Computed values

formula	symmetry	system	measured	functional	remark	result
NiCuAlIn	I4/mmm	-	-	DFT (PBEsol)	-	electronic DOS in a window of about ±0.4 eV centered on the Fermi energy 0.258 states/eV per atom
luzonite-type AlGa3As4	-	-	-	DFT (PBE)	-	volume per atom 23.9 A^3/atom
ZrSiTe	P4/nmm	neutral Si-on-Te antisite, 24-atom supercell, referenced to the pure elements	-	SCAN	doubtful: it includes the strain energy of another functional's geometry	formation energy 1.33 eV
Ga2BP3	Pm	-	-	DFT (PBE)	-	formation energy -0.23 eV/atom
Hf2Ti2N4BrCl3	Pm	-	-	optB88-vdW	doubtful	me* 0.56 m0
Ca6SnGeO2	Fm-3m	Sb substituting for Ge, 1 in 4	-	PBE+D3(BJ)	doubtful	total magnetization of the cell 0.207 μ_B; maximum local spin moment 0.005 μ_B
tiemannite (HgSe)	-	(110) face, film 4.4 angstroms in thickness	-	SevenNet-l3i5 (machine-learned potential)	-	E_surf 0.08 J/m²
GaAlN2	P3m1	-	-	PBE0@PBE	-	calculated maximum gap around the Fermi energy 4.656 eV; calculated E_LUMO − E_HOMO 4.656 eV
SrSn3	Pm-3m	-	-	WC	-	Γ-point frequency of the computational cell's topmost phonon branch 146.8 1/cm
Cd2HfSnO6	R3	-	-	AM05	-	me* 0.27 m0
1T-HfS2	P-3m1	sheet, 4 layers	bulk HfS2 (1T layered, P-3m1): band gap = 2.0 eV	hybrid DFT (HSE06)	-	calculated energy band gap 1.88 eV
GeSi3	R3	neutral Ge self-interstitial, 24-atom supercell, Si-rich conditions	-	DFT (r2SCAN)	doubtful: it includes the strain energy of another functional's geometry	formation energy 3.58 eV
Pd	-	(10-10)-oriented film, thickness ~9 Å, Cu replacing the outermost Pd atoms	-	DFT (r2SCAN)	-	electronic DOS in a window of about ±0.2 eV centered on the Fermi energy 0.646 states/eV per atom
HfTiSi4	F222	-	-	DFT (PBEsol)	-	electronic DOS in a window of about ±0.4 eV centered on the Fermi energy 0.336 states/eV per atom
Fe2Si(001) surface	I4/mmm	film 13.2 angstroms in thickness	-	DFT (r2SCAN)	doubtful	work function φ 4.53 eV
W2Ag	Fmmm	(001) surface, 6.9 Å film	-	DFT (LDA)	-	work function φ 5.79 eV
Ag10SbPS8	Cm	-	-	DFT (r2SCAN)	-	average nearest-neighbor distance around Sb (CN = 3) 2.448 Å; average nearest-neighbor distance around P (CN = 3) 2.157 Å
A15 Nb3Ge	-	-	-	r2SCAN+rVV10	doubtful: it includes the strain energy of another functional's geometry	formation energy -0.35 eV/atom
Ga2AlSb3	P3m1	(11-20) surface, 4.4 Å film	-	HSE06@PBE	-	calculated energy band gap 1.70 eV
Na5Cl3Br2(100) surface	C2/m	film 9.1 angstroms in thickness	-	DFT (PBE)	-	electron affinity χ 2.07 eV
rutile VO2	P42/mnm	Bi substituting for V, 1 in 8	-	hybrid DFT (HSE06)	-	total magnetization of the cell 6 μ_B; maximum local spin moment 0.838 μ_B
In2TeSe	R3m	atomically thin sheet, number of layers: 1	-	PET-MAD-S 1.6+D3(BJ) (machine-learned potential)	-	energy of cleavage 0.29 J/m²
WMoS4	Cm	-	-	r2SCAN+D3(BJ)	-	volume per atom 17.9 A^3/atom
Bi3SbS2Te4	Cm	atomically thin sheet, number of layers: 1	-	r2SCAN+D3(BJ)	doubtful	electron affinity χ 4.26 eV
NbWO4	Cmmm	-	-	PET-OMAD-S (machine-learned potential)	without LO-TO splitting	highest Γ-point phonon frequency 703 1/cm
Li2CSe3	P63/mcm	neutral Se vacancy, 36-atom cell, from the pure elements	-	SevenNet-0 (machine-learned potential)	-	formation energy 0.52 eV
ilmenite CdSnO3	-	-	-	SevenNet-0 (machine-learned potential)	-	Hill-averaged shear modulus GH 39.38 GPa; Young's modulus E in the Hill approximation 107.5 GPa; second-order elastic constant C11 229.4 GPa; second-order elastic constant C12 126.6 GPa; second-order elastic constant C13 88.92 GPa; second-order elastic constant C33 161.5 GPa
PdAsBr	P212121	-	-	LAK	doubtful: it includes the strain energy of another functional's geometry	formation energy -0.26 eV/atom
Na2S	Pnma	(010) surface, 10.8 Å film	-	DFT (r2SCAN)	doubtful: it includes the strain energy of another functional's geometry	E_surf 0.49 J/m²
Cu6Ir3Pt	P-6m2	-	-	DFT (PBEsol)	-	electronic DOS in a window of about ±0.4 eV centered on the Fermi energy 0.869 states/eV per atom
α-Ge(111) surface	-	19.7 Å thick hydrogen-passivated film	-	WC	-	calculated lowest direct band-gap energy E_dir 0.219 eV
YScAlN3	P3m1	neutral vacant N site (next to 3 Sc and 3 Y), 24-atom supercell, referenced to the pure elements	-	DFT (r2SCAN)	doubtful: it includes the strain energy of another functional's geometry	formation energy 4.61 eV